Simulation summary

Calculations on Al1 Mo5 Ta1 Ti1 (I4mm, No. 107) with PBEsol yield a V/N of 15.5 Å³ per atom.
With LDA, we obtain for Ga2 Ge1 O6 Zn1 (P4/mmm, No. 123) a calculated electronic band gap of 0.00 eV.
With HSE06, we obtain for C3 Hf1 Si1 Ti3 (R3m, No. 160) (uniaxial [0001] strain of +1%, laterally clamped) a calculated electronic band gap of 0.00 eV.
Calculations on Co1 Y1 Zn4 (F-43m, No. 216) with r2SCAN yield a V/N of 15.2 Å³ per atom.
Calculations on Al1 As1 Ga1 N1 (P3m1, No. 156) with PBEsol yield an electronic density of states near the Fermi level (within about 0.2 eV) of 0.146 states/eV per atom.
Calculations on Fe5 In1 Mn2 (I4/mmm, No. 139) with LDA (VWN) yield an electronic density of states near the Fermi level (within about 0.2 eV) of 1.370 states/eV per atom, an electron spin polarization in an energy window around E_F of 19.74 % and a maximum spin magnetic moment on a single atom of 2.496 μ_B.
With r2SCAN, we obtain for hexagonal gadolinium sesquioxide (P-3m1, No. 164) (remark: doubtful) a m_e* of 0.73 m_e.
Calculations on Be2 F8 Na2 Sr1 (R-3m, No. 166) ([11-20], [1-100] shear strain component = +2.4%) with r2SCAN yield a strain energy E_s of -6.488 meV per atom and a stress in shear of 0.446 GPa.
Calculations on Te6 Ti1 W2 (P-6m2, No. 187) with optB86b-vdW yield an electronic density of states near the Fermi level (within about 0.2 eV) of 0.252 states/eV per atom.
With r2SCAN+rVV10, we obtain for Ti2ZrSe5Te (P3m1) (+1.5% biaxial strain in the (0001) plane) a lattice parameter along the a axis of 3.729 angstrom, a c of 18.52 angstrom, a density of 5.281 g/cm3, an average nearest-neighbour interatomic distance of 2.636 angstrom, a minimum first-shell distance around Se of 2.546 angstrom and a d_max from Se to its first coordination shell of 2.683 angstrom.
With GW (G₀W₀@PBE), we obtain for LiSbS2 (Pnma) a calculated minimum direct energy gap of 2.512 eV and a median optical transition energy of 5.199 eV.
Calculations on Mo1 S4 Ta1 (P-6m2, No. 187) with rev-vdW-DF2 yield an electronic density of states near the Fermi level (within about 0.2 eV) of 0.409 states/eV per atom.
Calculations on Y2NiO4 (I4/mmm) with r2SCAN yield a m_e* of 0.54 m_e.
Calculations on Li3 Np1 S4 (C2/c, No. 15) with r2SCAN yield a magnetic moment of 0.25 μB/atom.
With r2SCAN, we obtain for Pd3Ag2Sn (Cmmm) an electronic density of states near the Fermi level (within about 0.2 eV) of 0.266 states/eV per atom.
Calculations on Fe3PtPdNi7 (Fmmm) (Fmmm order with 100% unlike pairs) with PBEsol yield a magnetic moment of 1.19 μB/atom.
Calculations on N1 O2 Sc1 Zr1 (Imma, No. 74) with PBEsol (remark: without LO-TO splitting) yield a maximum zone-center phonon frequency (no LO-TO splitting) of 753 cm⁻¹.
With PBEsol, we obtain for Al1 Ni6 Ti5 (Immm, No. 71) an electronic density of states near the Fermi level (within about 0.4 eV) of 1.141 states/eV per atom.
Calculations on gold monoselenide (AuSe) (C2/c, No. 15) with r2SCAN yield a ⟨d_NN⟩ (Se site, 3-fold coordination) of 2.560 angstrom.
With PBEsol, we obtain for ytterbium orthoborate (YbBO3) (R-3c, No. 167) a V/N of 11.1 Å³ per atom. In the lab, YbBO3 (P63/mcm) shows a volume of 10.53 Å³/atom (diffraction).
With SevenNet-l3i5 (machine-learned potential), we obtain for aluminum orthoniobate (AlNbO4) (Cmcm, No. 63) a VRH shear modulus G of 40.30 GPa, a polycrystalline Young's modulus (Hill) of 105.1 GPa, a VRH Poisson's ratio of 0.304, a longitudinal sound velocity v_l (polycrystalline) of 5.884 km/s, a S-wave velocity of the polycrystalline material of 3.123 km/s and a Debye temperature derived from elastic moduli of 449.9 K.
With r2SCAN, we obtain for Ag4 Mg5 Tl1 (P4/mmm, No. 123) (biaxially strained by +4.5% in the (001) plane) an electronic density of states near the Fermi level (within about 0.2 eV) of 0.309 states/eV per atom and a direction-averaged in-plane stress σ_ip (positive for tension) of 2.293 GPa.
With r2SCAN, we obtain for Mg1 Te3 Zn2 (Imm2, No. 44) an enthalpy of formation of -0.72 eV atom⁻¹.
Calculations on MoRh4 (I4/mmm) with TM yield a calculated electronic band gap of 0.00 eV.
With r2SCAN, we obtain for Al5 Bi2 Ga1 P1 Sb3 (Cm, No. 8) a V/N of 28.6 Å³ per atom.
With HSE06, we obtain for Sn4Ge2S3Te3 (P3m1) (remark: doubtful: the gap is so narrow that the bands may be crossed or inverted) a calculated minimum direct energy gap of 0.508 eV.
With HSE06, we obtain for Ag1 Al3 Ga3 Sr1 (P4mm, No. 99) (-1.5% (100) biaxial strain, out-of-plane dimension fixed) a calculated electronic band gap of 0.00 eV.
With r2SCAN+rVV10, we obtain for Nb1 Se4 Te2 W2 (P3m1, No. 156) an electronic density of states near the Fermi level (within about 0.2 eV) of 0.501 states/eV per atom.
Calculations on Ag2 Br1 Cl1 I4 (Pm, No. 6) with BEEF-vdW yield an enthalpy of formation of -0.43 eV atom⁻¹.
With PBEsol+D3(BJ), we obtain for a two-dimensional crystal of Hg1 Se2 Sn1 (remark: doubtful) an electron affinity (EA) of 4.26 eV.
With HSE06, we obtain for C14H18Br2At2N2 (P-1, No. 2) (external pressure of 3 GPa) (remark: doubtful: the cell isn't fully relaxed) a V/N of 10.9 Å³ per atom.
Calculations on zinc metasilicate (ZnSiO3) (R32, No. 155) (-1.5% (0001) biaxial strain, out-of-plane dimension fixed) with PBEsol (remark: doubtful) yield a m_h* (harmonic average over directions) of 1.256 m_e.